Simulation summary

[PBE] Cs3I6Sc (Fm-3m): volume = 55.6 Å3/atom
[PBEsol+D3] NaLiSO (P3m1), at 20 GPa: volume = 11.7 Å3/atom
[CHGNet 0.3.0 (machine-learned potential)] BeVMn (Ama2): volume = 10.7 Å3/atom
[r²SCAN] Ge3SnTe4 (C2/m), -1.2% strain applied along the [100] axis: volume = 27.9 Å3/atom
[GFN1-xTB (tight binding)] GeSi2Sn (P-4m2), biaxially strained by +0.5% in the (110) plane: volume = 25.1 Å3/atom
[PET-OMAD-S (machine-learned potential)] Mo7Ta (C2/m): volume = 15.6 Å3/atom
[LDA] Al3As3GaSb (R3m): volume = 23.8 Å3/atom
[LDA] graphite (C) (P63/mmc), -1% biaxial strain in the (0001) plane: volume = 8.5 Å3/atom; vs experiment: unstrained C (P63/mmc): volume = 8.82 Å³/atom (diffraction)
[AM05] CsCl-type RuTa: volume = 15.4 Å3/atom; vs experiment: volume = 16.19 Å³/atom (diffraction)
[PBE+U] CrO6TeY (P-31c): volume = 12.7 Å3/atom
[PET-OMat-S (machine-learned potential)] CNi2S2Te (P2_1), biaxially strained by +1% in the (001) plane: volume = 15.9 Å3/atom
[rSCAN] AlGaP2 (P3m1): volume = 20.3 Å3/atom
[PBE+D3] otavite (CdCO3) (R-3c), -1.2% biaxial strain in the (10-10) plane: volume = 11.6 Å3/atom; vs experiment: unstrained CdCO3 (R-3c): volume = 11.39 Å³/atom (diffraction)
[r²SCAN] AsIn2N (R3m), biaxially strained by -1% in the (0001) plane: volume = 21.2 Å3/atom
[PBE] AsInPt5 (P4/mmm), biaxially strained by +3% in the (100) plane: volume = 17.2 Å3/atom
[SevenNet-0 (machine-learned potential)] O6TiZr2 (I4/mmm): volume = 10.7 Å3/atom
[LDA] GeSi (P-6m2), biaxially strained by +2.4% in the (10-10) plane: volume = 21.4 Å3/atom
[PBEsol] In5Sn (C2/m): volume = 25.8 Å3/atom
[PBEsol] CoIrRu (P3m1), +1% strain applied along the [11-20] axis: volume = 12.8 Å3/atom
[PBEsol] InN2Sc (Pna2_1), -1.2% strain applied along the [100] axis: volume = 14.7 Å3/atom
[PBEsol] ScIn2GaO6 (R3): volume = 11.7 Å3/atom
[PBEsol] HfO6Sr2Ti (P4/mmm), under 5 GPa pressure: volume = 12.5 Å3/atom
[PBE] cubic BaFeO3 (Pm-3m), AFM stacking of FM (110) layers: volume = 12.6 Å3/atom; vs experiment: BaFeO3 (R3m): volume = 13.08 Å³/atom (293 K, diffraction)
[r²SCAN] bcc indium: volume = 26.8 Å3/atom; vs experiment: In (I4/mmm): volume = 25.49 Å³/atom (diffraction)